First-principles data

DFT-PBEsol gives CuPb2As3 (Cc) (+3% biaxial strain in the (010) plane) an electronic density of states near the Fermi level (within about 0.4 eV) of 0.298 states/eV per atom and a half-trace of the in-plane stress tensor (compression negative) of 2.381 GPa.

DFT-PBEsol predicts that In (Cmcm) has an electronic density of states near the Fermi level (within about 0.4 eV) of 0.465 states/eV per atom, an isotropically averaged Drude plasma energy of 10.17 eV and a ⟨ρλ⟩ (orientational average) of 7.220 10⁻¹⁶ Ω m². When In (I4/mmm) is measured, the plasma energy is 10.9 eV (unrestricted Drude plus two-Lorentz fit).

optPBE-vdW gives HfZrSn2Se4Te4 (C2/m) an electronic density of states near the Fermi level (within about 0.4 eV) of 0.213 states/eV per atom.

rSCAN gives Zn3AgMg2 (R-3m, no. 166) an electronic density of states near the Fermi level (within about 0.4 eV) of 0.241 states/eV per atom.